DFT results

NbScB4 (Pmmm, orthorhombic) / MACE-MPA-0 (machine-learned potential) / cell volume per atom: 9.6 Å³/atom
NiFe4Mn3 (C2/m, monoclinic) / MEAM (force field) / cell volume per atom: 11.9 Å³/atom
NiCoFe2 (P4/mmm, tetragonal) / EAM (force field) (remark: doubtful: it relaxed to a cell whose proportions differ from the given one's by over 8%) / cell volume per atom: 11.5 Å³/atom
Fe2Ni5 (C2/m), +4.5% biaxial strain in the (001) plane / SevenNet-l3i5 (machine-learned potential) / cell volume per atom: 11.3 Å³/atom
Sn7Ge (P-43m, cubic), (110)-plane biaxial strain: -0.75% / PET-OMAD-S (machine-learned potential) / cell volume per atom: 32.9 Å³/atom
Ru3CoSi4 (Pm, monoclinic), under uniaxial strain of +1.5% in the [100] direction / PBE / cell volume per atom: 13.3 Å³/atom
rock salt europous oxide, under uniaxial strain of -1% in the [111] direction / LAK / cell volume per atom: 16.7 Å³/atom [experiment: unstrained EuO (Fm-3m): volume = 17.01 Å³/atom (diffraction)]
ScNaRbCsF6 (P4_2/mmc, tetragonal) / PET-MAD-S 1.6 (machine-learned potential) / cell volume per atom: 16.4 Å³/atom
CdSn2Pb3S6 (P4mm, tetragonal), external pressure of 0.5 GPa / r2SCAN / cell volume per atom: 25.0 Å³/atom
Al4Cu (R-3m, rhombohedral) / MACE-MPA-0 (machine-learned potential) / cell volume per atom: 15.4 Å³/atom
Al4SbAs3 (P-43m) / GFN1-xTB (tight binding) / cell volume per atom: 22.6 Å³/atom
Mg4SSeTe2 (Pm, monoclinic), external pressure of 1.5 GPa / PBEsol / cell volume per atom: 28.1 Å³/atom